When Rb$_{\mathrm{Ba}}$ in cubic BaZrO$_{3}$ in Pm-3m (1 in 8) is calculated with PET-OMat-S (machine-learned potential), the substitution energy is 3.62 eV. When a (010) slab of Sc$_{2}$Pt$_{3}$Si$_{2}$ (about 13 Å thick, with Hf for the outermost Sc) is calculated with DFT-PBEsol, the mean distance to the nearest neighbour is 2.532 Å, the height between the outermost atoms is 11.65 Å and the distance from a replaced site to the nearest atom of the rest of the film is 2.756 Å. When ordered W$_{0.8}$Mo$_{0.2}$ in Fmmm is calculated with EAM (force field), the volume is 15.8 Å³ per atom. We ran MACE-MPA-0 (machine-learned potential) on Ti$_{4}$CrMoN$_{6}$ in C2/m and found that its bulk modulus is 253 GPa. We ran DFT-PBE on a (100) slab of ordered In$_{0.5}$Ga$_{0.5}$N in Pmn2$_{1}$ (8.5 Å film) and found that its ionization energy is 5.43 eV. When Mg$_{2}$SnBr$_{6}$ in C2/m is calculated with PBE+D3(BJ), the mean spacing of the layers is 6.285 Å. When a (100) slab of stishovite (SiO$_{2}$) (6.4 Å film) is calculated with PBE+D3, the ionization energy is 8.71 eV. Measurements on SiO2 (amorphous) find an ionisation energy of 9.4 eV. When the (110) surface of zinc-blende InP in F-43m (12.6 Å film) is calculated with WC, the electron affinity is 4.25 eV. Experiment gives it an electron affinity of 4.4 eV ((110) face, derived from the photoelectric threshold). When the (100) surface of MgZn5O6 in C2 (14.5 Å film) is calculated with PBE+D3(BJ), the electron affinity is 4.78 eV. When CuInHfO4 in Imma is calculated with DFT-PBEsol (remark: doubtful: a reported test of magnetic order or of stability may not show what is said of it), the volume is 12.0 Å³ per atom. We ran WC on AgMg$_{2}$GaS$_{4}$ in Pmn2$_{1}$ (remark: doubtful: it includes the strain energy of another functional's geometry) and found that its formation energy is -0.98 eV per atom. We ran MACE-MPA-0 (machine-learned potential) on PbGe$_{2}$Si$_{3}$C$_{6}$ in P31m and found that its transverse speed of sound in a polycrystal is 4.244 km/s and its elastic Debye temperature is 603.4 K. We ran DFT-PBE on BaMg$_{2}$Sb$_{2}$ in P-3m1 and found that its formation energy is -0.77 eV per atom. We ran MS2 on neutral v$_{\mathrm{Se}}$ in a sheet of Zr$_{3}$S$_{4}$Se$_{2}$ (27-atom cell) (remark: doubtful) and found that its net spin moment of the cell is 0.463 μB and its largest spin moment on one atom is 0.042 μB. We ran DFT-PBEsol on a (11-20) slab of hexagonal CsMgCl$_{3}$ in P6$_{3}$/mmc (7.5 Å film) and found that its electron affinity is 1.40 eV. We ran PET-OMAD-S (machine-learned potential) on Sb$_{\mathrm{W}}$ in NbWSe$_{4}$ in P-6m2 (1 in 4) (remark: doubtful: it includes the strain energy of another functional's geometry) and found that its substitution energy is 3.75 eV.